Computed values

Crystal; Symmetry; System; experimental value; Theory; Remark; Ionization potential [eV]
gamma-GaSe; R3m; sheet, 3 layers; GaSe (P-6m2): ionisation energy = 5.4 eV (ultraviolet photoemission in ultrahigh vacuum); PBE+D3(BJ); -; 5.32
(112̄0) AlInS₄Zn surface; R3m; 7.9 Å film; -; DFT (PBE); -; 5.83
SSbScTe₂; -; nanosheet; -; DFT (PBE); doubtful; 3.42
(010) As₂GaIn₂Sb surface; Imm2; 12.9 Å film; -; r2SCAN meta-GGA; -; 4.75
(100) ordered InTe₀.₅S₀.₅ surface; Pmn2₁; 6.3 Å film; -; PW91; -; 4.89
(112̄0) ordered Mg₀.₅Zn₀.₅S₀.₅Se₀.₅ surface; P3m1; 4.1 Å film; -; DFT (PBE); -; 6.33
In3P2Sb; Imm2; (010) surface, 13.1 Å film; -; DFT (PBEsol); -; 4.64
Ba4In2S5Te2; P4/mbm; (100) surface, 8.5 Å film; -; PBE0@PBE; -; 5.90
(010) ordered Si₀.₅Sn₀.₅ surface; Cm; 4.2 Å film, hydrogen-capped; -; AM05; -; 4.79
ordered W₀.₅Mo₀.₅Te₀.₅S₁.₅; -; nanosheet; -; DFT (PBE); doubtful; 4.83
(010) AlGaInSb₃ surface; Cm; 6.6 Å film; -; PBE+D3; -; 4.55
(110) zinc-blende BN surface; -; 6.4 Å film; -; DFT (PBEsol); -; 6.58
ordered W₀.₅Mo₀.₅Se₂; Pmma; nanosheet, 4 layers; -; PBE+D3(BJ); -; 4.89
SrZn2Sb2; P-3m1; (11-20) surface, 6.7 Å film; -; r2SCAN meta-GGA; -; 3.88
Hf₂Se₆Ti; R3̄; nanosheet, 1 layer; -; PW91; -; 5.31
3R-MoSe₂; -; nanosheet, 1 layer; -; HSE06@PBE; -; 5.44
(010) ordered Sn₀.₅Ge₀.₅S₀.₅Te₀.₅ surface; Cm; 4.2 Å film; -; WC; -; 4.83
(110) elpasolite Cl₆Cs₂KSc surface; -; 7.8 Å film; -; DFT (PBE); -; 6.45
HfSe₆Sn₂; C2/m; nanosheet, 1 layer; -; HSE06@PBE; -; 6.30
(100) t-HfO₂ surface; -; 3.6 Å film; -; r2SCAN meta-GGA; -; 6.38
(010) AgCuGeSe₃ surface; Cm; 8.2 Å film; -; DFT (PBE); -; 5.21
ordered HfS₀.₅SeTe₀.₅; Pm; nanosheet, 2 layers; -; r2SCAN+rVV10; -; 5.24
ε-InSe; -; nanosheet, 2 layers; -; HSE06@PBE; -; 6.00
(010) NbO₅Ta surface; Cm; 5.8 Å film; -; r2SCAN meta-GGA; -; 6.53